With PW91, we obtain for a neutral Mn monovacancy (VMn) in galaxite (manganese aluminum oxide) (supercell of 56 atoms) (remark: doubtful: the moment doesn't fit the electron count, so bands are partly filled on this k-mesh) a total spin moment per cell of 5.163 μB and a highest spin moment of any atom of 4.343 μB. With DFT-PBEsol, we obtain for the (0001) surface of C40 VSi2 (P6422) (10.5 Å film) a magnetic moment per atom of 0.19 Bohr magnetons per atom. With SevenNet-0+D3(BJ) (machine-learned potential), we obtain for In2SeS (No. 160) a formation energy of -0.55 eV atom⁻¹. With DFT-PBEsol, we obtain for a BaFe2PAs(100) slab (No. 107) (3.8 Å thick) (remark: doubtful) a surface energy per unit area of 1.56 J/m². With DFT-PBE, we obtain for a neutral As-on-In antisite defect (AsIn) in Pt5InAs (No. 123) (supercell of 28 atoms) a mean outward NN displacement Δr around the defect of -0.016 Å and a maximum atomic displacement in the host lattice of 0.026 Å. With PBE+D3(BJ), we obtain for a 2D form of Sb2Se2Te (No. 160) (number of layers: 1) an energy of cleavage of 0.46 J/m². With DFT-r2SCAN, we obtain for a PdNiSi2(100) slab (No. 31) (5.1 Å thick) a density of states within about 0.2 eV of the Fermi energy of 0.363 states/eV per atom. With DFT-PBEsol, we obtain for BiSbTe4 (No. 12) a minimum atomic pair distance r_min of 3.044 Å. Calculations on V3C2F (No. 115) with DFT-PBE yield a density of states within about 0.4 eV of the Fermi energy of 0.870 states/eV per atom, a spin polarization ratio near the Fermi energy of 14.26 % and a highest spin moment of any atom of 0.654 μB. Calculations on a neutral Co vacancy in CoCu5 (R-3m) (24-atom cell) with DFT-PBEsol yield a mean outward NN displacement Δr around the defect of -0.149 Å and a maximum atomic displacement in the host lattice of 0.286 Å. With DFT (LDA), we obtain for a L10 AuCu(110) slab (No. 123) (10.1 Å thick) (remark: doubtful: it includes the strain energy of another functional's geometry) a surface energy per unit area of 1.61 J/m². Calculations on TaMoSe3Te (No. 156) with DFT (LDA) (remark: doubtful) yield a density of states within about 0.4 eV of the Fermi energy of 0.425 states/eV per atom. With DFT (LDA), we obtain for a (110)-oriented surface of NiSi (nickel monosilicide) (No. 59) (8.8 Å thick) a density of states within about 0.2 eV of the Fermi energy of 0.235 states/eV per atom. Calculations on an InGaAsSb(010) slab (No. 25) (6.6 Å thick) with PET-OMAD-S (machine-learned potential) yield a surface energy per unit area of 0.52 J/m². Calculations on the (010) surface of Si2GeN4 (P21/m) (7.4 Å film) with HSE06@PBE yield an E_vac − E_CBM of 4.31 eV. With PBE+D3, we obtain for a 2D form of α-silver difluoride (number of layers: 1) an energy of cleavage of 0.69 J/m². Calculations on a Zr2CN(110) slab (No. 123) (6.9 Å thick) with DFT (LDA) (remark: doubtful: it includes the strain energy of another functional's geometry) yield a surface energy per unit area of 1.90 J/m². Calculations on PtPdSi (No. 189) with MS2 yield a density of states within about 0.4 eV of the Fermi energy of 0.176 states/eV per atom. Calculations on a w-boron nitride(11-20) slab (6.4 Å thick) with WC yield a calculated lowest direct bandgap of 3.941 eV. In experiments on BN (hexagonal (layered), P63/mmc), the smallest direct gap is 6.42 eV (film, 300 K, photocurrent excitation spectroscopy). Calculations on Cd4Te3S (No. 215) with DFT-PBE yield an electron effective mass of 0.06 mₑ. Calculations on a neutral Co vacancy in layered LiCoO2 (R-3m) (28-atom cell) with r2SCAN+rVV10 yield a total spin moment per cell of 3 μB and a highest spin moment of any atom of 0.326 μB. Calculations on a (001) film of RbF (about 11 Å thick, with Ag for the outermost Rb) with PBE+D3 yield an E_vac − E_VBM of 6.22 eV. With DFT-PBE, we obtain for a LiFeP(100) slab (No. 129) (7.3 Å thick) (remark: doubtful) a work function φ of 4.23 eV. Calculations on wurtzite SiGe (No. 186) with DFT-r2SCAN yield an atomic volume of 21.3 A^3/atom.